First-principles data

r2SCAN meta-GGA gives NaNbO3 (space group R3c) a bulk modulus K of 119 GPa. In the lab, NaNbO3 (Pbcm) shows a bulk modulus of 157.5 GPa (298 K).
DFT (PBE) gives WTiO₄ (space group Cmmm) (P = 8 GPa) an atomic volume of 10.7 Å^3/atom.
DFT (PBEsol) predicts that Ta₄CrC₅ (space group R3̄m) ((101̄0) biaxial strain, ε = -1.5%) has an atomic volume of 10.3 Å^3/atom.
DFT-LDA gives Sb₂WO₆ (space group Aea2) an atomic volume of 13.1 Å^3/atom. Measurements on Sb2WO6 (P-1) find a volume of 14.04 Å³/atom (295 K, diffraction).
DFT (PBEsol) predicts that Cd₇S₅Se₂ (space group I4̄m2) has a calculated energy gap of 0.75 eV.
r2SCAN meta-GGA predicts that InGa₄AlSb₆ (space group Cm) (+3% biaxial strain parallel to (001), zero out-of-plane strain) (remark: doubtful) has a strain energy Es of 18.81 meV atom⁻¹.
DFT (PBE) predicts that Pb₃TiF₁₀ (space group Pmmm) has an orientationally averaged effective hole mass (harmonic average) of 1.555 m_e.
GFN1-xTB (tight binding) gives ordered Si₀.₅Ge₀.₅ (space group P6̄m2) ((101̄0) biaxial strain, ε = -1.5%) an atomic volume of 22.7 Å^3/atom.
r2SCAN+rVV10 gives TaMoAs₂Cl₂ (space group P6̄m2) (remark: doubtful: it includes the strain energy of another functional's geometry) a formation energy of -0.50 eV per atom.
DFT (PBEsol) predicts that orthorhombic ZnGeN2 (space group Pna21) (+4.5% biaxial strain in the (001) plane, other dimensions held) has an average nearest-neighbor distance of 1.952 Å, a min. Ge–1NN distance of 1.904 Å and a longest Ge–neighbour distance in the first coordination sphere of 1.931 Å.
DFT (PBEsol) predicts that ordered GaAs₀.₂₅Sb₀.₇₅ (space group P4̄3m) (remark: doubtful) has a density of states N(E) averaged over approximately EF ± 0.2 eV of 0.023 states/eV per atom.
PET-OMat-S (machine-learned potential) gives Hf3ZrC2N2 (space group C2/m) (+2.4% biaxial strain in the (001) plane, other dimensions held) a strain energy Es of 24.24 meV atom⁻¹ and an average in-plane stress (tensile positive) of 12.53 GPa.
HSE06@PBE predicts that In₂Si₂O₇ (space group C2/m) (+3% biaxial strain parallel to (100), zero out-of-plane strain) has a calculated energy gap of 4.41 eV.
DFT (PBEsol) predicts that Li₂MnCl₄ (space group Cmmm) (lattice parameters set to Li₂CoCl₄ values) has an average nearest-neighbor distance of 2.484 Å and an average distance from the Mn site to its 6 nearest neighbors of 2.478 Å.
rev-vdW-DF2 predicts that ordered MoS₀.₂₅Te₁.₇₅ (space group P3m1) (shear strain of +2.25% between the [11̄00] and [112̄0] directions) has an average nearest-neighbor distance of 2.674 Å, a min. Te–1NN distance of 2.713 Å and a longest Te–neighbour distance in the first coordination sphere of 2.748 Å.
DFT (PBE) predicts that WVO₄ (space group Cmmm) has a ρ_calc of 7.614 g/cm3, an average nearest-neighbor distance of 1.966 Å, a lattice parameter a of 6.644 Å, a b lattice parameter of 6.852 Å, a cell parameter along the c axis of 2.862 Å and an average distance from the W site to its 6 nearest neighbors of 1.998 Å.